Simulation summary

formula	space group	system	theory	remark	result	expt.
Mn3Ta2Ti	P4/mmm, tetragonal	-	DFT-PBEsol	without LO-TO splitting	top zone-centre optical mode 329 cm⁻¹	-
orthorhombic IrV	-	-2.4% uniaxial strain along [010]	DFT-PBEsol	-	lowest ω_opt(Γ) (< 0 if imaginary) 122.9 cm⁻¹	-
h-BN	-	+3.6% uniaxial strain along [1-100], other dimensions held	B3PW91	-	theoretical Eg^dir 6.116 eV	BN (hexagonal (layered), P63/mmc): smallest direct gap 6.42 eV (film, 300 K, photocurrent excitation spectroscopy)
K2Rb3CsAs2	P3m1, trigonal	+1% uniaxial strain along [0001]	rev-vdW-DF2	-	average DOS within approximately ±0.2 eV of the Fermi level 0.684 states/eV per atom	-
CrVO4-type GaPO4	Cmcm, orthorhombic	-	PET-MAD-S 1.6 (machine-learned potential)	-	average volume per atom 10.3 Å³/atom	GaPO4 (P3121): volume 12.60 Å³/atom (173 K, diffraction)
PdAg	P-6m2	-	DFT (r2SCAN)	-	ρ 11.13 g cm⁻³; avg. NN distance rNN 2.816 angstrom; a 2.816 angstrom; lattice parameter c 4.653 angstrom; shortest Pd–X distance (X any atom) 2.816 angstrom	-
B2 RuTi	Pm-3m, cubic	-4.5% uniaxial strain along [111], other dimensions held	DFT (r2SCAN)	-	average DOS within approximately ±0.2 eV of the Fermi level 0.227 states/eV per atom; Fermi-surface average of vF 7.864 10⁵ m/s; strain energy per atom 36.10 meV atom⁻¹; tension-positive uniaxial stress -18.81 GPa	-
SnIn2MgS4	I-42m, tetragonal	-	DFT-PBEsol	-	theoretical band-gap energy 0.00 eV	-
BeHg4Se4Te	Imm2, orthorhombic	-	MACE-MPA-0 (machine-learned potential)	-	formation energy -0.24 eV per atom	-
AlMnTe	F-43m, cubic	on the lattice of MnRhTe	DFT (LDA)	-	magnetic moment per atom 0.94 μ_B/atom	-
SnCs2ClBr5	I4mm, tetragonal	-	DFT-PBEsol	-	Voigt–Reuss–Hill shear modulus 6.12 GPa; Young's modulus E in the Hill approximation 15.45 GPa; elastic stiffness c11 20.23 GPa; elastic stiffness c12 4.65 GPa; elastic stiffness c13 7.84 GPa	-
MnVCs2F6	Fm-3m, cubic	on the lattice of Rb2VMnF6	hybrid DFT (HSE06)	-	maximum site-projected spin moment 4.471 μB	-
Li2Ga2Se3S	C2	-	DFT-PBEsol	-	static dielectric constant ε0 8.5	-
Ca4OS3	Pmn21, orthorhombic	+3.6% shear strain between [100] and [010]	hybrid DFT (HSE06)	-	theoretical band-gap energy 3.90 eV	-
In4NP3	R3m, rhombohedral	+3% biaxial strain in the (0001) plane, other dimensions held	DFT-PBEsol	without LO-TO splitting	top zone-centre optical mode 476 cm⁻¹	-
BeZn3Se4	I-42m	-	PET-OMat-S+D3(BJ) (machine-learned potential)	-	orientation-averaged phonon thermal conductivity at 300 K 14.44 W m⁻¹ K⁻¹; lattice thermal conductivity perpendicular to the c axis at 300 K 15.08 W m⁻¹ K⁻¹; lattice thermal conductivity in the c direction at 300 K 13.16 W m⁻¹ K⁻¹; orientation-averaged phonon thermal conductivity at 300 K for isotopically pure material 15.42 W m⁻¹ K⁻¹	-
VNbY2O8	I-4, tetragonal	-	HSE06+BSE	-	binding energy E_bind of the lowest momentum-direct exciton 1.061 eV; lowest bright exciton energy 3.782 eV; refractive index n at 589 nm with electron-hole interaction 2.231	-
SnCuRuTi	I-4m2, tetragonal	on the lattice of TiRuIrSn	hybrid DFT (HSE06)	-	average DOS within approximately ±0.2 eV of the Fermi level 0.709 states/eV per atom; Fermi-surface average of vF 2.432 10⁵ m/s	-
Co4NiNb	F-43m, cubic	-	DFT (r2SCAN)	-	average DOS within approximately ±0.2 eV of the Fermi level 1.147 states/eV per atom; spin polarization P close to the Fermi level -58.29 %; maximum site-projected spin moment 1.775 μB	-
BaLi2SiO4	I-42m, tetragonal	-	RPA@r²SCAN	-	formation energy -2.87 eV per atom	-
RbLi2F3	I4/mmm	-	DFT-PBEsol	-	average volume per atom 12.1 Å³/atom	-
PtBaTe	I41md, tetragonal	-	DFT-PBEsol	without LO-TO splitting	top zone-centre optical mode 167 cm⁻¹	-
FeTi4	I4/m, tetragonal	at 6 GPa	EAM (force field)	without LO-TO splitting	top zone-centre optical mode 331 cm⁻¹	-
CaMgSn	P4/nmm	-	DFT (r2SCAN)	-	average volume per atom 27.5 Å³/atom	CaMgSn (Pnma): volume 26.68 Å³/atom (diffraction)